First-principles data

* rhombohedral Ba2SrWO6 (R-3): HSE06@PBE calculated band gap 4.8 eV
* D023 hafnium trialuminide, +2.25% biaxial strain in the (100) plane: LDA (VWN) calculated band gap 0.0 eV; vs experiment: unstrained HfAl3 (I4/mmm): band gap 0 eV (metallic, no gap)
* hexagonal MgCo6Ge3Si3 (P-6m2), -1.2% biaxial strain in the (0001) plane: PBE calculated band gap 0.0 eV
* rhombohedral BiSbSTe2 (R3m): LDA calculated band gap 0.2 eV
* WTe2, sheet: PBEsol calculated band gap 1.2 eV
* tetragonal Cs2HgGeBr6 (P4/mmm): PBE calculated band gap 0.0 eV
* CdCl2 (R-3m), +2% biaxial strain in the (0001) plane: GW (G₀W₀@PBE) calculated band gap 5.2 eV; vs experiment: unstrained CdCl2 (R-3m): band gap 6.4 eV (single crystal, near-normal-incidence reflectance)
* rhombohedral BiFeO3 (bismuth ferrite) (R3c), -0.5% biaxial strain in the (0001) plane: LDA (remark: not the ground state) calculated band gap 0.0 eV
* orthorhombic Sc2AlN3 (Immm), +6.75% shear strain between [001] and [100]: GLLB-SC calculated band gap 1.9 eV
* monoclinic HfSiN2O (Cm): SCAN calculated band gap 3.5 eV
* hexagonal SiO2 (silica) (P6222), +1% biaxial strain in the (0001) plane: PBE+D3(BJ) calculated band gap 5.6 eV; vs experiment: unstrained SiO2 (amorphous): band gap 9.3 eV (photoconductivity)
* YLuAl2O6 (P-3m1): PBEsol calculated band gap 3.5 eV